cubic perovskite LAO, +1% (111) biaxial strain
functional: GW (G0W0 from PBE)
theoretical smallest direct gap: 4.863 eV
experimental value: unstrained LaAlO3 (R-3c): band gap 5.6 eV (single crystal, optical measurement)